Simulation summary

We ran DFT-PBEsol on RuIrCo (P3m1) (-0.75% biaxial strain in the (0001) plane) and found that its lattice parameter a is 2.623 Å, its unit-cell edge length c is 6.345 Å, its density ρ is 15.46 g cm⁻³, its nearest-neighbor distance averaged over all atoms is 2.552 Å, its minimum first-shell distance around Ir is 2.590 Å and its maximum first-shell Ir–neighbour separation r_max is 2.683 Å. When cubic RhPtCuAl (F-43m) (external pressure of 9 GPa) is calculated with DFT-PBE, the V/N is 13.7 Å³ per atom. When monoclinic Al12As9SbP2 (Pm) (+2.4% (010) biaxial strain) is calculated with DFT-PBE, the lattice parameter a is 7.183 Å, the cell parameter along the b axis is 8.010 Å, the unit-cell edge length c is 10.16 Å, the density ρ is 3.357 g cm⁻³, the nearest-neighbor distance averaged over all atoms is 2.478 Å and the minimum first-shell distance around P is 2.433 Å. We ran GW (G0W0 from PBE) on SnSiO4 (Pmmm) and found that its theoretical direct gap E_g,dir is 3.818 eV. We ran DFT (r2SCAN) on hexagonal octalithium stannate (P6_3cm) and found that its modulus of rigidity (Hill average) is 46.38 GPa, its isotropic Young's modulus in the Voigt–Reuss–Hill (VRH) scheme is 115.6 GPa, its elastic stiffness constant C11 is 132.5 GPa, its elastic stiffness constant C12 is 56.16 GPa and its elastic stiffness constant C13 is 44.07 GPa. When Ba3Sn2Te7 (I4/mmm) (at 2 GPa) is calculated with DFT-PBEsol, the V/N is 34.3 Å³ per atom. We ran PBE+D3 on zincblende gallium arsenide (F-43m) and found that its V/N is 23.2 Å³ per atom. Experimentally, GaAs (F-43m) has a volume of 22.59 Å³/atom (diffraction). We ran optB88-vdW on CoAl2O4 (Fd-3m) and found that its net magnetization is 0.00 Bohr magnetons per atom. When Pb2FeNbO6 (P4/mmm) is calculated with DFT-PBEsol, the V/N is 12.4 Å³ per atom. When hexagonal titanium nitride (P6_3/mmc) is calculated with RPBE, the density of electronic states g(E) within roughly 0.2 eV on either side of the Fermi level is 0.387 states/eV per atom. When rhombohedral Tm2Cr5Ni12 (R-3m) is calculated with DFT-PBE, the E_form is -0.13 eV per atom. When trigonal ordered Ga0.5In0.5Sb (P3m1) is calculated with PBE0 (remark: doubtful: the step to a band edge, which was taken from another method's bands, may not hold here), the theoretical direct gap E_g,dir is 0.776 eV. As measured, Ga0.5In0.5Sb (alloy, F-43m) has a band gap of 0.43 eV. When monoclinic Nb2W5 (C2/m) (uniaxial strain ε = +1% along [100]) is calculated with DFT-PBEsol, the maximum first-shell Nb–neighbour separation r_max is 2.795 Å and the ⟨ε_⊥⟩ is -0.315 %. When monoclinic HfZr2TiN4 (P2/m) is calculated with WC, the density of electronic states g(E) within roughly 0.2 eV on either side of the Fermi level is 0.385 states/eV per atom. We ran DFT-PBE on monoclinic Na2CrFeF6 (C2/m) and found that its minimum first-shell distance around F is 1.969 Å and its maximum first-shell F–neighbour separation r_max is 2.347 Å. We ran DFT-PBE on cubic CoPt (Pm-3m) and found that its V/N is 13.7 Å³ per atom. When CoPt (P4/mmm) is measured, the volume is 13.34 Å³/atom (diffraction). We ran r2SCAN+rVV10 on B1 niobium carbide and found that its density of electronic states g(E) within roughly 0.2 eV on either side of the Fermi level is 0.358 states/eV per atom, its average Fermi velocity is 8.328 10⁵ m/s, its ħω_p (directional average) is 7.560 eV and its direction-averaged ρλ is 7.222 10⁻¹⁶ Ω m². When tetragonal Sr2Zr2Ni3O8 (I4/mmm) is calculated with MACE-MPA-0 (machine-learned potential) (remark: without LO-TO splitting), the highest optical phonon frequency at Γ is 530 cm^-1. When cubic TiPdAgAl (F-43m) is calculated with DFT-PBE, the density of electronic states g(E) within roughly 0.2 eV on either side of the Fermi level is 0.545 states/eV per atom and the average Fermi velocity is 2.398 10⁵ m/s. When monoclinic K4LiGaF8 (C2/m) is calculated with PET-MAD-S 1.6 (machine-learned potential), the lowest q = 0 optical phonon frequency ν_opt (minus sign if imaginary) is 80.59 cm^-1. When hexagonal Ta5N6 (P6_3/mcm) (+2% (0001) biaxial strain) is calculated with DFT-PBE, the theoretical VBM–CBM gap is 0.00 eV. We ran SCAN on monoclinic InTaSe4 (P2/m) and found that its theoretical VBM–CBM gap is 0.00 eV. When Sn2Si4C3Ge3 (P3m1) is calculated with PET-OMAD-S (machine-learned potential) (remark: without LO-TO splitting), the highest optical phonon frequency at Γ is 730 cm^-1. We ran GFN1-xTB (tight binding) on monoclinic ordered Si0.5Ge0.5 (P2_1/m) and found that its lowest q = 0 optical phonon frequency ν_opt (minus sign if imaginary) is 68.05 cm^-1.